Y4Th3Te12 [C2/m]; r²SCAN+rVV10; volume 37.1 A^3/atom
MgHfF6 [Fm-3m]; PBE0; enthalpy of formation -3.90 eV atom⁻¹
SrRu2O6 [P-31m], double counting: following, kelvin: 600; PBEsol+DMFT at 600 K, paramagnetic; paramagnetic DFT+DMFT gap 0.0 eV; largest screened local moment along one axis from paramagnetic DMFT 1.5 μ_B; largest instantaneous local magnetic moment along one axis from DMFT 2.13 μ_B; vs experiment: SrRu2O6 (P-31m): band gap 0.4 eV (single crystal, 10 K, Ru L3 RIXS)
Dy2CoMnO6 [P2_1/m]; a test of r²SCAN's magnetic order (no splitting calculated); HSE06 mean altermagnetic band splitting 0.000 eV
ZrCuSiAs-type LaZnAsO; DD-r²SCANH with spin-orbit coupling; DD-r2SCANH minimum direct gap minus fundamental gap 0.00 eV
Y3BiS6 [Pm]; HSE; calculated band gap 2.62 eV
RbAgSe [P6_3/mmc]; r²SCAN; magnetization M 0.00 μB/atom
Sc3CNHCl [P2/m]; a learned potential, on a structure that the potential relaxed and DFT didn't; MLIP-relaxed volume (no DFT relaxation) 13.25 A^3/atom; MLIP formation energy (MLIP-relaxed structure, no DFT relaxation) -1.483 eV atom⁻¹; MLIP energy above competing phases (MLIP-relaxed structure, no DFT relaxation) 33 meV/atom
Na6MgSeS3 [Cmc2_1]; r²SCAN; calculated density 2.23 g/cm³; energy relative to competing phases 7 meV/atom; cohesive energy 3.12 eV atom⁻¹
WBrCl2 [C2/c]; r²SCAN+U+rVV10; calculated density 5.83 g/cm³; energy relative to competing phases 88 meV/atom
CH3PCl3 [Cm]; r²SCAN+D4; calculated density 1.50 g/cm³; energy relative to competing phases 30 meV/atom
Fe2WO6 [I41/amd]; GGA-PBE; volume 25.2 A^3/atom; vs experiment: Fe2WO6 (Pbcn): volume 10.59 Å³/atom (diffraction)